Computed values

Compound; Space group; experiment; Functional; Result
K₃SbO₄; P2/c; -; r2SCAN; volume 16.2 Å³/atom
TiAs₂O₅; C2; -; HSE06; "calculated smallest valence-to-conduction band separation at the same k-point 4.45 eV; density 2.67 g/cm^3"
Sr₃CaCu₉Zn₁₂N₃; P4mm; -; r2SCAN; volume 15.2 Å³/atom
Ac₅Mg₂AlSi₂N₁₀; P2₁/m; -; HSE06; calculated electronic band gap 1.72 eV
RaBaPt; R3m; -; r²SCAN+rVV10; E_form -0.63 eV/atom
ScTe₄; P4/mcc; -; r²SCAN+rVV10; net magnetic moment μ 0.00 Bohr magnetons per atom
Ag₂Te₄O₁₁; Pmmn; -; r2SCAN; bulk modulus K 80 GPa
EuGe₁₅SiTe₃₁; P1; -; r²SCAN+rVV10; calculated electronic band gap 0.12 eV
SiC; Aem2; SiC (51-layer polytype, R3m): volume 10.34 Å³/atom (diffraction); HSE06; volume 10.4 Å³/atom
BaBiO3; R3; -; r2SCAN; "elastic shear modulus 22 GPa; Young modulus 61 GPa"
FeSiP6; C2/m; -; HSE06; calculated smallest valence-to-conduction band separation at the same k-point 0.57 eV
Ba5V3O13; P63/m; -; r²SCAN+U; volume 17.9 Å³/atom
Ni(IO₃)₂; P3; -; r2SCAN; net magnetic moment μ 0.00 Bohr magnetons per atom
Mn₂Sc₃AlO₈; P2₁3; -; r²SCAN+U; "density 4.07 g/cm^3; decomposition energy (negative if stable) 68 meV per atom"
CsGaSe₂; C2/c; -; r2SCAN; volume 35.0 Å³/atom
KCuHfS3; P21/m; -; r2SCAN; net magnetic moment μ 0.00 Bohr magnetons per atom